Simulation summary

Crystal & Symmetry & System & lab value & Method & Result \\
\hline
tetragonal NbRu2Al & #123 & - & NbRu2Al (Fm-3m): volume = 14.43 Å³/atom (diffraction) & DFT (PBE) & V/N 14.9 Å³/atom \\
cubic ScCuSn & #216 & - & - & PET-OMAD-S (machine-learned potential) & VRH shear modulus G 53.61 GPa; aggregate Young's modulus Y (VRH) 132.1 GPa; elastic stiffness c11 151.9 GPa; elastic stiffness c12 47.47 GPa; elastic stiffness c44 54.56 GPa; Poisson's ratio νH in the Hill approximation 0.232 \\
cubic dirubidium sulfide & - & +1.5% uniaxial strain along [001] & unstrained Rb2S (Fm-3m): volume = 37.31 Å³/atom (diffraction) & DFT (PBEsol) & V/N 37.5 Å³/atom \\
NaCl-type caesium bromide & - & - & CsBr (Pm-3m): band gap = 7.3 eV & WC & calculated band gap 4.44 eV \\
cubic yttrium platinum antimonide (YPtSb) & #216 & - & - & DFT (r2SCAN) & formation energy -1.38 eV/atom \\
half-Heusler ScAuSn & - & - & - & GW (G₀W₀@PBE) & calculated direct gap Eg,dir 1.680 eV \\
cubic BAs & F-43m & +2% biaxial strain in the (001) plane & unstrained BAs (F-43m): volume = 13.63 Å³/atom (diffraction) & PBE+D4 & V/N 14.0 Å³/atom \\
common salt (NaCl) & - & -0.75% biaxial strain in the (001) plane & unstrained NaCl (Fm-3m): band gap = 8.97 eV & DFT (LDA) & calculated band gap 5.21 eV \\
WTaC2 & Imm2 & on the lattice of WMoC2 & - & DFT (PBEsol) & electronic density of states near the Fermi level (within about 0.2 eV) 0.541 states/eV per atom; mean Fermi velocity ⟨vF⟩ 3.579 10⁵ m/s; orientationally averaged unscreened plasma frequency 4.772 eV; ρ × λ (directional average) 9.296 10⁻¹⁶ Ω m² \\
zinc-blende cadmium monosulfide & - & +4.5% biaxial strain in the (001) plane & unstrained CdS (F-43m): volume = 24.81 Å³/atom (diffraction) & PET-OMAD-S (machine-learned potential) & V/N 25.1 Å³/atom \\
CaScGeH & P-6m2 & - & - & DFT (LDA) & softest optical mode frequency at q = 0 (negative if unstable) 90.05 1/cm \\
tetragonal Sb2AlP3 & #119 & - & - & DFT (PBEsol) & electronic density of states near the Fermi level (within about 0.2 eV) 0.265 states/eV per atom \\